DFT results

We ran PBE+U on VBaCsF7 (space group Cmcm) and found that its mean atomic volume is 19.5 Å³ per atom.

When ordered AlIn0.5Ga0.5O3 (space group R3) (uniaxial [11-20] strain of -0.8%) is calculated with HSE06@PBE, the calculated energy gap is 4.79 eV.

When SnZnCs6S6 (space group Cm) (+2.4% biaxial strain in (100), no Poisson relaxation) is calculated with PBEsol, the avg. NN distance r_NN is 2.797 angstrom, the shortest Sn nearest-neighbour distance is 2.396 angstrom and the distance from tin to the furthest atom in its first coordination sphere is 2.428 angstrom.

When Sn3CuO4 (space group P4mm) is calculated with SevenNet-l3i5 (machine-learned potential) (remark: doubtful: it includes the strain energy of another functional's geometry), the E_f is -1.07 eV per atom.

We ran PBEsol on zinc silicon nitride (space group R3m) and found that its mean atomic volume is 10.5 Å³ per atom.

We ran PBE+D3(BJ) on In2Ga2SSe3 (space group P3m1) (+1.5% uniaxial strain along [1-100]) and found that its mean lateral strain ε_lat is -0.391 %.

When an ultrathin sheet of ordered W0.5Mo0.5Se2 is calculated with HSE06 (remark: doubtful: the k-points may have missed a band edge, or a crossing of bands), the electron affinity χ is 5.06 eV.

When CdMg2Cu3As4 (space group P-42m) is calculated with PBEsol, the average DOS within approximately ±0.2 eV of the Fermi level is 0.452 states/eV per atom.

When A15 IrNb3 is calculated with PBE+SOC (remark: doubtful: the k-mesh, or the interpolation on it, may be too coarse), the average DOS within approximately ±0.2 eV of the Fermi level is 0.688 states/eV per atom.

When VZn3 (space group Pm-3m) (-1.5% biaxial strain in the (001) plane) is calculated with PBE, the lowest q = 0 optical phonon frequency ν_opt (minus sign if imaginary) is 149.8 cm⁻¹.

When Mo3Ta2C5 (space group P-6m2) is calculated with SevenNet-l3i5 (machine-learned potential) (remark: without LO-TO splitting), the highest Γ-point phonon frequency is 692 cm⁻¹.

When CuPt-type In0.5Ga0.5P (+3% biaxial strain in (0001), no Poisson relaxation) is calculated with PBEsol (remark: without LO-TO splitting), the highest Γ-point phonon frequency is 332 cm⁻¹. Experiment gives unstrained In0.5Ga0.5P (alloy, F-43m) a highest zone-centre phonon of 372 cm⁻¹ (infrared transmission).

When ordered Sn0.5Ge0.5 (space group Imm2) ((010) biaxial strain, ε = +2%) is calculated with r2SCAN, the mean atomic volume is 29.6 Å³ per atom.

When ordered Li3OCl0.5Br0.5 (space group P4/mmm) is calculated with LDA (remark: without LO-TO splitting), the highest Γ-point phonon frequency is 606 cm⁻¹.

We ran r2SCAN+rVV10 on wurtzite cadmium(II) telluride (remark: doubtful: it includes the strain energy of another functional's geometry) and found that its energy relative to the rock-salt phase is -123.8 meV/atom.

When Li2HgSn (space group F-43m) is calculated with PET-OMAD-S (machine-learned potential), the elastic stiffness constant C11 is 41.84 GPa, the elastic stiffness constant C12 is 41.82 GPa and the elastic stiffness constant C44 is 31.83 GPa.

We ran LDA on In2Sc5N7 (space group C2/m) and found that its calculated energy gap is 0.91 eV.

We ran HSE06 on MnTiLa2S6 (space group Fm-3m) and found that its magnetic moment per atom is 0.48 μB per atom.

When NbZr2AlO8 (space group I-4) (uniaxial ε_[001] = -3%, ε_⊥ = 0) is calculated with PBEsol (remark: doubtful), the orientationally averaged effective hole mass (harmonic average) is 1.532 m0.

We ran HSE06@PBE on NbGaCs4Br12 (space group R-3m) (uniaxial ε_[1-100] = +1%, ε_⊥ = 0) and found that its calculated minimum direct band gap is 1.844 eV.

When B20 CoSi (space group P213) is calculated with PBE, the mean atomic volume is 11.0 Å³ per atom.

When PdPtSbBi (space group P3m1) is calculated with PBE, the mean atomic volume is 22.8 Å³ per atom.

When TlCsBr2 (space group P-3m1) is calculated with PBE, the elastic stiffness constant C13 is 9.45 GPa, the elastic stiffness constant C33 is 23.49 GPa, the elastic stiffness constant C44 is 7.51 GPa, the Poisson's ratio from the Hill-averaged bulk and shear moduli is 0.317, the longitudinal sound velocity v_l (polycrystalline) is 2.077 km s⁻¹ and the transverse acoustic velocity v_T in polycrystalline form is 1.076 km s⁻¹.

We ran HSE06@PBE on Cs4H4Se3SO16 (space group P1) (+6.75% [100]/[010] shear strain) and found that its calculated energy gap is 5.76 eV.